DFT results

compound & symmetry & case & method & volume per atom [Å³ per atom] & experiment \\
\hline
Sc2NbZn & P4/mmm & -1.2% biaxial strain in the (100) plane & HSE06 & 19 & - \\
ordered Sn$_{0.125}$Ge$_{0.25}$Si$_{0.625}$ & Pmm2, No. 25 & -2.4% biaxial strain in the (100) plane & GFN1-xTB (tight binding) & 23 & - \\
Mg4ZnO5 & I4/mmm & at 12 GPa & PBEsol & 9 & - \\
ordered GaP$_{0.6}$Sb$_{0.4}$ & R3m, No. 160 & - & PET-OMAD-S (machine-learned potential) & 23 & - \\
TiPt$_{2}$S$_{2}$Se$_{4}$ & P3m1, No. 156 & - & LDA & 19 & - \\
GaAl$_{3}$AsSb$_{3}$ & P3m1, No. 156 & +1.2% uniaxial strain along [0001] & r2SCAN & 28 & - \\
Cs$_{2}$BaCd$_{2}$O$_{4}$ & C2/m, No. 12 & - & PBEsol & 22 & - \\
Sr$_{4}$O$_{3}$F$_{2}$ & C2/m, No. 12 & - & PBEsol+D3 & 18 & - \\
lithium platinate & C2/m, No. 12 & +2.25% uniaxial strain along [100] & PET-OMAD-S (machine-learned potential) & 9 & - \\
NaF$_{2}$ & C2/m, No. 12 & - & r2SCAN & 13 & - \\
Zr$_{3}$In$_{2}$Ga & P4/mmm, No. 123 & - & r2SCAN & 21 & - \\
MoSiC2 & P3m1 & - & LDA & 11 & - \\
ScO2 & P-1 & +2% uniaxial strain along [001] & MACE-MPA-0 (machine-learned potential) & 11 & - \\
ScMo$_{5}$ & C2/m, No. 12 & - & vdW-DF3-opt1 & 16 & - \\
Pt$_{2}$Te & P6$_{3}$/mmc, No. 194 & +3% uniaxial strain along [1-100] & HSE06 & 19 & - \\
Nb$_{3}$CN$_{2}$ & Cm, No. 8 & - & PBEsol & 11 & - \\
SrCaAg$_{2}$P$_{2}$ & P$\bar{3}$m1, No. 164 & - & PBEsol & 21 & - \\
BaSr$_{2}$NiO$_{4}$ & C2/c, No. 15 & at 2.5 GPa & PBEsol & 16 & - \\
Ga$_{2}$AlN$_{2}$As & Cm, No. 8 & - & HISS+SOC & 14 & - \\
hexagonal close-packed elemental lithium & - & - & PET-OMAD-S (machine-learned potential) & 20 & volume 21.34 Å³/atom (78 K, diffraction) \\
TiGaSi & Cmcm, No. 63 & at 12 GPa & LDA & 13 & - \\
LaAgSi & I-4m2 & - & PBEsol & 23 & - \\
Co$_{3}$PtN & Pm$\bar{3}$m, No. 221 & +2% biaxial strain in the (001) plane & PBEsol & 11 & - \\
Se4I4BrCl3 & P1 & - & rVV10 & 36 & - \\